WV3C2N2 (P-6m2, no. 187)
functional: PET-OMat-S (machine-learned potential)
c44: 173.9 GPa
Hill-averaged Poisson ratio: 0.257
longitudinal sound speed in the polycrystalline material: 8.041 km/s
polycrystalline shear wave velocity: 4.598 km/s
elastic Debye temperature θ_D: 719.8 K

NaHSe (P4/nmm, no. 129)
functional: rev-vdW-DF2
heat of formation: -0.55 eV atom⁻¹
experiment: NaHSe (phase not stated): formation enthalpy -27.8 kcal/mol (298 K)

Ga4Al3P2As5 (Imm2), at 4 GPa
functional: GFN1-xTB (tight binding)
volume per atom: 21.4 Å3/atom

RbLiCuP (P21/m)
functional: PET-OMat-S (machine-learned potential)
remark: without LO-TO splitting
top zone-centre optical mode: 370 cm-1

C9H4Cl3IO (P-1, no. 2), at 6 GPa
functional: LDA
directional harmonic mean hole mass ⟨1/m_h*⟩⁻¹: 2.009 m_0

MnIr5 (Cmmm, no. 65)
functional: PBEsol
calculated bandgap: 0.00 eV

Co5PdAl6 (Cmmm), +1.5% uniaxial strain along [010]
functional: PBEsol
d_max from Al to its first coordination shell: 2.981 Å
average Poisson strain: -0.484 %

CuV2S6 (C2/m, no. 12)
functional: r2SCAN+D3(BJ)
remark: doubtful
DOS near E_F (about ±0.2 eV): 0.428 states/eV per atom

Hf3Ti2Se9Te (P3m1, no. 156), -3% uniaxial strain along [11-20]
functional: r2SCAN+D3(BJ)
average Poisson strain: 0.578 %

W2ReS4Se2 (Cm, no. 8), at 1 GPa
functional: rev-vdW-DF2
DOS near E_F (about ±0.2 eV): 0.453 states/eV per atom

Mg3CdHf4Ni6 (Pm, no. 6)
functional: MS1
remark: doubtful: it includes the strain energy of another functional's geometry
heat of formation: -0.21 eV atom⁻¹

GePtO4 (I41md)
functional: MACE-MPA-0 (machine-learned potential)
lowest ω_opt(Γ) (< 0 if imaginary): 89.37 cm-1

Y6As2Sb3Bi (C2/m, no. 12)
functional: r2SCAN
heat of formation: -1.48 eV atom⁻¹

Ni6PdCo (P4/mmm)
functional: WC
DOS near E_F (about ±0.2 eV): 1.297 states/eV per atom
spin polarisation near the Fermi level: -74.97 %
maximum site-projected spin moment: 1.874 μB

MnCoNi6 (Pmm2, no. 25), +0.75% uniaxial strain along [001]
functional: MEAM (force field)
strain energy E_s: 0.456 meV atom⁻¹
uniaxial stress (+ tensile, − compressive): 1.732 GPa

C2H4N2Te2 (P2_1/c, no. 14)
functional: HSE06+D3
volume per atom: 16.5 Å3/atom

BaBiAlS4 (C2/m)
functional: PBEsol
remark: doubtful
effective mass of electrons: 0.37 m_0

Au (R-3m, no. 166)
functional: AM05
DOS near E_F (about ±0.2 eV): 0.286 states/eV per atom
average Fermi velocity: 13.10 10⁵ m/s

ordered CaAl1.5Ga2.5 (Amm2, no. 38), +1% biaxial strain in the (010) plane
functional: r2SCAN
d_max from Ga to its first coordination shell: 2.625 Å
relative change in the (010) interplanar spacing: -0.747 %

B11 TiAu
functional: PBEsol
volume per atom: 16.4 Å3/atom
experiment: TiAu (Pm-3m): volume 17.23 Å³/atom (diffraction)

TiRh7 (Fm-3m, no. 225), +2% biaxial strain in the (110) plane
functional: HSE06
volume per atom: 14.0 Å3/atom

Pb3ZrTiSnO9 (Cm, no. 8), -1.5% biaxial strain in the (010) plane, other dimensions held
functional: AM05
effective mass of electrons: 0.34 m_0

MgAl10O16 (R3m), -0.8% uniaxial strain along [1-100]
functional: rigid-ion Morse (force field)
volume per atom: 9.0 Å3/atom

Zr3InN (Pm-3m, no. 221), -3% uniaxial strain along [001]
functional: BEEF-vdW
uniaxial stress (+ tensile, − compressive): -1.409 GPa